Calculated properties

When C5N4 (R3c) is calculated with r2SCAN+D3(BJ), the heat of formation is 0.67 eV per atom.
We ran PBEsol on HgFr4P2 (R-3m) (remark: without LO-TO splitting) and found that its maximum zone-center phonon frequency (no LO-TO splitting) is 319 1/cm.
When unstrained Fe3UB2 (P6/mmm) is measured, the volume is 11.04 Å³/atom (diffraction). When Fe3UB2 (P6/mmm) (under biaxial strain of +1.5% in the (0001) plane) is calculated with PBEsol, the cell volume per atom is 10.5 Å³/atom.
We ran LDA on V2CrSi6 (C222) and found that its electronic DOS in a window of about ±0.2 eV centered on the Fermi energy is 0.579 states/eV per atom.
We ran WC on Cd2Hg3ZnS6 (P3m1) (remark: doubtful: the gap is so narrow that the bands may be crossed or inverted) and found that its theoretical smallest direct gap is 0.070 eV.
We ran r2SCAN+SOC on Sc2TaC2 (C2/c) (-2% biaxial strain in the (001) plane) and found that its cell volume per atom is 14.1 Å³/atom.
When CdGeCl6 (R-3) is calculated with r2SCAN (remark: doubtful), the direction-averaged hole mass mh (harmonic mean) is 1.933 mₑ.
When Sn6ScMg (P4/mmm) is calculated with PET-OMat-S (machine-learned potential), the G_VRH is 15.04 GPa, the polycrystalline Young's modulus (Hill) is 41.38 GPa, the elastic stiffness coefficient c11 is 77.38 GPa, the elastic stiffness coefficient c12 is 41.10 GPa, the elastic stiffness coefficient c13 is 50.11 GPa and the elastic stiffness coefficient c33 is 63.35 GPa.
When Sn (P6_3/mmc) is calculated with LDA, the electronic DOS in a window of about ±0.2 eV centered on the Fermi energy is 0.061 states/eV per atom.
When Ga2In3P4As (I-4m2) is calculated with PBEsol, the theoretical electronic band gap is 0.56 eV.
When FeCo2Sn (P4/mmm) is calculated with OFR2, the electronic DOS in a window of about ±0.2 eV centered on the Fermi energy is 0.496 states/eV per atom, the average band velocity magnitude at EF is 3.949 10⁵ m/s, the spin polarisation of the electronic states near the Fermi level is -20.97 % and the maximum local spin moment is 2.873 μB.
We ran M05 on BiInNa2I6 (R3) and found that its theoretical smallest direct gap is 3.202 eV.
We ran PBEsol on Sc5GaN6 (C2/m) (+3% biaxial strain in the (001) plane) and found that its mean in-plane stress (negative in compression) is 13.07 GPa.
When InB3AsPSb2 (I2_12_12_1) is calculated with MACE-MPA-0 (machine-learned potential), the cell volume per atom is 19.1 Å³/atom.
We ran r2SCAN on Hg3MgSTe3 (Pmm2) and found that its cell volume per atom is 32.1 Å³/atom.
We ran r2SCAN on Fe2SrSe4 (I4/m) (under biaxial strain of +1.6% in the (001) plane) and found that its electronic DOS in a window of about ±0.2 eV centered on the Fermi energy is 0.477 states/eV per atom, its spin polarisation of the electronic states near the Fermi level is 85.05 % and its maximum local spin moment is 2.841 μB.